Crystal  Symmetry  Case  Functional  Remark  Result  experiment
eta-AuSn4  Ccce  -  vdW-DF  -  volume 28.9 Å³/atom  AuSn4 (Aea2): volume 24.84 Å³/atom (diffraction)
Ir3In  Pm-3m, cubic  -  MS2  doubtful  mean Fermi velocity 3.223 10⁵ m/s  -
Ag3V2SbO6  C2/m  -  r2SCAN meta-GGA  -  largest spin moment on one atom 1.770 μB  -
indium antimonide  P4/mmm, tetragonal  -  DFT (PBE)  -  density 6.980 g/cm³; mean distance to the nearest neighbour 3.339 Å; lattice constant a 3.339 Å; lattice constant c 5.049 Å; mean distance from the In site to its 14 nearest neighbours 3.604 Å  InSb (F-43m): density 5.77 g/cm³ (300 K)
LiCuTi4S8  F-43m, cubic  -  GFN1-xTB (tight binding)  -  density of states within about 0.4 eV of the Fermi level 0.921 states/eV per atom  -
BaAl4  I4/mmm, tetragonal  +1.5% strain along [001], no Poisson relaxation  revPBE+SOC  -  density of states within about 0.2 eV of the Fermi level 0.275 states/eV per atom  -
h-tungsten(VI) oxide  P6/mmm, hexagonal  -  DFT (PBE)  -  elastic constant C33 586.4 GPa; elastic constant C44 57.51 GPa; Poisson's ratio (Hill average) 0.241; longitudinal speed of sound in a polycrystal 7.266 km/s; transverse speed of sound in a polycrystal 4.247 km/s; elastic Debye temperature 564.7 K  WO3 (phase not stated): Debye temperature 380 K (1 to 55 K, calorimetric, heat capacity)
WMoC2  Pmm2, orthorhombic  -1.6% uniaxial strain parallel to [010]  r2SCAN meta-GGA  -  density of states within about 0.2 eV of the Fermi level 0.165 states/eV per atom; mean Fermi velocity 5.357 10⁵ m/s; energy relative to the unstrained cell 5.041 meV/atom; uniaxial stress, positive in tension -9.775 GPa  -
tantala  Pmmn, orthorhombic  (100) in-plane biaxial strain of +3%  PET-OMat-S+D3(BJ) (machine-learned potential)  doubtful  energy relative to the unstrained cell 25.33 meV/atom; mean in-plane stress, positive in tension 8.729 GPa  -
MnCoPtPd  Pmm2  -1.5% uniaxial strain along [100]  DFT (PBEsol)  -  magnetic moment 0.00 μB/atom  -
InAl3P2As2  Pmm2, orthorhombic  -  DFT (PBE)  -  hole mass (harmonic mean over directions) 0.244 m_e  -
Ta3SbN4O4  Cm, monoclinic  -  r2SCAN meta-GGA  -  volume 13.6 Å³/atom  -